Computed values

| compound | space group | system | experiment | theory | result |
|---|---|---|---|---|---|
| 2H-MoSe2 | P63/mmc | - | - | HSE06+D3 | volume 19 Å³ per atom |
| rhombohedral K3B6O10Cl | R3m, #160 | - | volume 12.99 Å³/atom (296 K, diffraction) | PBE | volume 14 Å³ per atom |
| chalcopyrite LiGaTe2 | - | structure from r2SCAN with the rVV10 vdW correction | band gap 2.31 eV (chalcopyrite) | QSGW | computed least direct gap 3.44 eV |
| zinc blende HgSe | - | - | formation enthalpy -10.35 kcal/mol (298 K) | BEEF-vdW, with its ensemble's spread | formation energy -0.1 eV per atom |